Calculated properties

Sc3Hf2N4 (space group R-3m) by r2SCAN => V/N 12.9 Å3/atom
NaHgS (space group C2/m), with the lattice vectors of NaHgSe by HSE06 (remark: doubtful: it relaxed to a cell whose proportions differ from the given one's by over 8%) => theoretical direct gap Eg,dir 2.832 eV
MgSn5Te6 (space group C2/m) by PBEsol => V/N 30.4 Å3/atom
KBa2O6Cl (space group R-3m) by r2SCAN => enthalpy of formation -1.41 eV/atom
Rh3Co13 (space group Cmm2) by PBEsol => V/N 11.0 Å3/atom
Fe5Tl (space group P4/mmm) by BLYP (remark: doubtful: it includes the strain energy of another functional's geometry) => enthalpy of formation 0.37 eV/atom
tetragonal WO3 (space group P4/ncc), +3.6% uniaxial strain along [100] by PBEsol => energy relative to the unstrained structure 12.07 meV per atom, uniaxial stress (+ tensile, − compressive) 7.958 GPa
HAlTeO5 (space group C2/c) by PBEsol => electron effective mass m* 0.43 m₀
Ta2NbRu3 (space group P4/mmm), at 10 GPa by r2SCAN => V/N 15.3 Å3/atom
In2B2Sb3As (space group P3m1) by OFR2 => density of states N(E) averaged over approximately EF ± 0.2 eV 0.180 states/eV per atom
YbFCl (space group P4/nmm) by r2SCAN => lowest photon energy hν with α ≥ 10 μm⁻¹ 7.834 eV, optical reflectance for 589 nm light 8.104 %, optical constant n at 589 nm 1.796, imaginary part of the refractive index at 589 nm 0.000, optical constant n at 193 nm 2.072, imaginary part of the refractive index at 193 nm 0.000
Mn2Fe5Pt (space group Imm2) by MACE-MPA-0 (machine-learned potential) (remark: not the ground state) => V/N 11.9 Å3/atom
C11b Cr2Al (space group I4/mmm), +0.5% [001] uniaxial strain by r2SCAN => density of states N(E) averaged over approximately EF ± 0.2 eV 0.779 states/eV per atom, average electron speed at the Fermi level 3.037 10⁵ m/s, energy relative to the unstrained structure 0.230 meV per atom, uniaxial stress (+ tensile, − compressive) 1.231 GPa
Y2Zr2S7 (space group C2/m) by MACE-MPA-0 (machine-learned potential) => V/N 28.9 Å3/atom
BaNiF6 (space group R-3m), +1.5% biaxial strain parallel to (0001) by PBEsol => energy relative to the unstrained structure 1.072 meV per atom, ⟨σ∥⟩ (tension positive) 1.403 GPa
ZrTi5Ga2O2 (space group Amm2) by r2SCAN => volumetric mass density 5.950 g/cm³, nearest-neighbor distance averaged over all atoms 2.230 Å, unit cell dimension a 8.421 Å, b-axis lattice constant 3.166 Å, c-axis lattice parameter 10.51 Å, Ti-site bond length averaged over the 2 nearest neighbours 2.115 Å
Hf2AlSi2 (space group Immm) by SCAN (remark: doubtful: it includes the strain energy of another functional's geometry) => enthalpy of formation -0.64 eV/atom
anatase TiO2, -1% biaxial strain parallel to (001) by PBEsol => V/N 11.3 Å3/atom [lab value: unstrained TiO2 (I41/amd): volume 11.37 Å³/atom (298 K, diffraction)]
δ-WN, +1.5% [0001] uniaxial strain by PBEsol => V/N 10.2 Å3/atom [lab value: unstrained WN (P-6m2): volume 10.23 Å³/atom (diffraction)]
La2Pd4Pt2Al (space group C2/m) by r2SCAN => volumetric mass density 10.85 g/cm³, nearest-neighbor distance averaged over all atoms 2.620 Å, unit cell dimension a 9.877 Å, b-axis lattice constant 5.757 Å, c-axis lattice parameter 6.221 Å, angle between the a and c axes of the conventional cell 104.3 degrees
Mg5Cd (space group Amm2) by WC (remark: doubtful) => density of states N(E) averaged over approximately EF ± 0.2 eV 0.346 states/eV per atom
α-NiMoO4 (space group C2/m), +0.8% biaxial strain parallel to (100) by B3PW91 => max. atomic spin moment ms 1.702 μB [lab value: unstrained NiMoO4 (C2/m): ordered moment 1.62 μB (for Ni, 1.5 K, neutron powder diffraction)]
MgTl2Se4 (space group P-42m) by PET-OMat-S (machine-learned potential) (remark: without LO-TO splitting) => maximum zone-center phonon frequency (no LO-TO splitting) 275 cm⁻¹
C2H8ZnN2O4Te2 (space group P21/c), P = 8 GPa by r2SCAN+rVV10 => V/N 10.5 Å3/atom